Calculated properties

We ran r²SCAN on Ni$_{6}$Ge$_{3}$Sb [Pmc2$_{1}$] and found that its cell volume per atom is 13.2 Å³ per atom.
When zinc-blende magnesium telluride is calculated with r2SCAN+rVV10, the cell volume per atom is 33.4 Å³ per atom. Measurements on MgTe (P63mc) find a volume of 32.42 Å³/atom (diffraction).
We ran r²SCAN on ordered Cd$_{0.25}$Zn$_{0.75}$O [P3m1] and found that its cell volume per atom is 12.8 Å³ per atom.
When Y$_{2}$GaS [Cmcm] is calculated with r2SCAN+rVV10, the cell volume per atom is 22.2 Å³ per atom.